orthorhombic LiCuAg3Zn4 in Imm2 ((010) biaxial strain, ε_∥ = +1.5%, ε_⊥ = 0) was studied in optB88-vdW, where its density of states within about 0.2 eV of the Fermi level equals 0.275 states/eV per atom.

2H-niobium disulfide in P63/mmc (+1% [11-20] uniaxial strain) was studied in optB88-vdW, where its volume equals 19.5 Å³/atom.

Within HSE06+D3(BJ), triclinic C12H16Cl4N2O6Pt in P-1 (at a pressure of 2 GPa) is found to have a volume of 10.0 Å³/atom. Experimentally, C12H16Cl4N2O6Pt (P-1) at ambient pressure has a volume of 11.36 Å³/atom (173 K, diffraction).

Within HSE06, orthorhombic BaSr3O3 in Imm2 ((001) biaxial strain, ε = -1%) is found to have a calculated band gap of 0.66 eV.